formula & space group & system & experiment & functional & calculated band gap [eV] \\
\hline
CoAuAl₆ & P6̄m2, No. 187 & - & - & RPBE & 0.00 \\
NbSbO5 & Cc & -0.8% biaxial strain in the (001) plane & - & HSE06@PBE & 3.84 \\
cadmium iodide & - & two-dimensional (2D) nanosheet & - & GGA-PBE & 2.49 \\
gallium-II & I4̄3d, No. 220 & -1.6% axial strain in the [111] direction & unstrained Ga (Cmce): band gap = 0 eV (a metal, no gap) & GGA-PBEsol & 0.00 \\